3C-SiC, -1.2% uniaxial strain along [001] | WC | direction-averaged hole mass mh (harmonic mean): 0.550 mₑ | strain energy: 1.680 meV per atom | uniaxial tensile stress (negative in compression): -3.746 GPa [measured: unstrained SiC (3C, F-43m): hole mass = 0.45 m_e]
tetragonal Hg5 S2 Se3 in I-4m2 | PET-OMat-S (machine-learned potential) | atomic volume: 29.3 A^3/atom
Sn4SeTe3 in R-3m | LDA | atomic volume: 29.2 A^3/atom
CSi2O6 in C2 | PBE | calculated VBM–CBM gap: 6.02 eV
tetragonal Al5 Ga3 N8 in P-4, -1.2% biaxial strain in the (100) plane | PET-OMat-S (machine-learned potential) | strain energy: 2.836 meV per atom | mean in-plane stress σ∥ (positive = tensile): -3.494 GPa
tetragonal Fe1 Mg2 O6 V1 in P4/mmm | PET-OMat-S (machine-learned potential) | lowest optical phonon frequency at Γ (imaginary shown as negative): -363.2 cm^-1
rock-salt AgCl in Fm-3m | revPBE+D3(BJ) (remark: without LO-TO splitting) | highest-frequency Γ mode without LO–TO splitting: 136 cm^-1 [measured: highest zone-centre phonon = 105 cm⁻¹ (290 K, far-infrared reflection)]
gamma TiAl, at 3 GPa | PET-OMAD-S (machine-learned potential) | atomic volume: 15.4 A^3/atom
orthorhombic Ba1 Fe4 Se6 Sr1 in Amm2, spins ferromagnetic | r2SCAN | average DOS within approximately ±0.4 eV of the Fermi level: 0.375 states/eV per atom | electron spin polarization in an energy window around EF: 0.72 % | maximum spin magnetic moment on a single atom: 3.164 Bohr magnetons
monoclinic Ge1 Ni2 Si3 Zr2 in Pm | WC | average DOS within approximately ±0.2 eV of the Fermi level: 0.571 states/eV per atom
hcp Y in P63/mmc, at 3 GPa | PBE | atomic volume: 30.7 A^3/atom [measured: Y (P63/mmc) at ambient pressure: volume = 33.01 Å³/atom (diffraction)]
rhombohedral Au1 O2 Sb1 in R-3m, at 2.5 GPa | PBEsol | a: 3.554 Å | cell parameter along the c axis: 18.23 Å | density ρ: 8.759 g cm⁻³ | average nearest-neighbour interatomic distance: 2.075 Å | distance from oxygen to the closest atom in its first coordination shell: 2.000 Å | longest O bond length in the first coordination shell: 2.000 Å
3R-GaSe, +0.75% biaxial strain in the (0001) plane | PBE+D3(BJ) (remark: without LO-TO splitting) | highest-frequency Γ mode without LO–TO splitting: 306 cm^-1 [measured: unstrained GaSe (γ, R3m): highest zone-centre phonon = 307.4 cm⁻¹ (single crystal, 298 K, A1 mode, Raman scattering)]
InAlPAs in Pmm2 | PBEsol+D3(BJ) | direction-averaged hole mass mh (harmonic mean): 0.179 mₑ
Bi2RuFeO6 in R3, -4.5% biaxial strain in the (0001) plane | SevenNet-l3i5 (machine-learned potential) | atomic volume: 12.5 A^3/atom
zinc-blende AlSb, -1.2% biaxial strain in the (111) plane | PBEsol | a: 6.134 Å | density ρ: 4.283 g cm⁻³ | average nearest-neighbour interatomic distance: 2.652 Å | distance from aluminum to the closest atom in its first coordination shell: 2.652 Å | longest Al bond length in the first coordination shell: 2.668 Å | εzz (z normal to the (111) plane): 0.699 % [measured: unstrained AlSb (F-43m): density = 4.26 g/cm³ (300 K); unstrained AlSb (zincblende, F-43m): a = 6.136 Å (298 K)]
tetragonal Cu2 H2 Pd1 in I4/mmm | PBEsol | ρλ product along [001]: 17.37 10⁻¹⁶ Ω m²
AgLiH2O2 in Pm | PBEsol | average DOS within approximately ±0.2 eV of the Fermi level: 0.037 states/eV per atom
orthorhombic Pd1 Sn4 in Ccce | PBE | density ρ: 7.751 g cm⁻³ | average nearest-neighbour interatomic distance: 2.825 Å | a: 6.540 Å | unit-cell parameter b: 11.66 Å | cell parameter along the c axis: 6.530 Å | ⟨dNN⟩ (Pd site, 8-fold coordination): 2.833 Å [measured: a = 6.442, b = 11.445, c = 6.389 Å (on the paper's own axes)]
1T-ZrTe2 | HSE03 | calculated VBM–CBM gap: 0.00 eV
tetragonal La1 O7 Rb1 Ta2 in P4/mmm, +3% biaxial strain in the (110) plane, other dimensions held | PET-OMAD-S (machine-learned potential) | strain energy: 13.41 meV per atom | mean in-plane stress σ∥ (positive = tensile): 4.281 GPa
ZrTaC2 in P4/mmm | LDA | average DOS within approximately ±0.2 eV of the Fermi level: 0.290 states/eV per atom | Fermi velocity averaged over the Fermi surface: 7.429 10⁵ m/s
cubic Fe1 S1 in F-43m | PET-OMat-S (machine-learned potential) | atomic volume: 16.2 A^3/atom [measured: Fe1 S1 (P-62c): volume = 15.11 Å³/atom (diffraction)]
cubic K1 O3 Ta1 in Pm-3m, +3% uniaxial strain along [110] | PBEsol | atomic volume: 12.9 A^3/atom [measured: unstrained K1 O3 Ta1 (Pm-3m): volume = 12.69 Å³/atom (298 K, diffraction)]